K2Ge2CS (P3m1)
functional: DFT-LDA
formation energy per atom: 0.12 eV per atom

elemental iron (Fe) (Fm3̄m), +0.8% biaxial strain in the (001) plane
functional: DFT (PBE)
remark: doubtful
volume per atom: 10.5 Å³/atom
experimental value: unstrained Fe (Im-3m): volume 11.64 Å³/atom (10 K, diffraction)

TiZr₂HfN₄ (P2/m), +3.6% biaxial strain in the (001) plane
functional: r2SCAN meta-GGA
density of states N(E) averaged over approximately E_F ± 0.2 eV: 0.373 states/eV per atom
energy relative to the unstrained structure: 39.84 meV/atom
half-trace of the in-plane stress tensor (compression negative): 15.58 GPa

2H-NbSe2 (P63/mmc)
functional: GFN1-xTB (tight binding)
remark: doubtful: it relaxed to a cell whose proportions differ from the given one's by over 8%
volume per atom: 17.5 Å³/atom
experimental value: volume 21.44 Å³/atom (diffraction)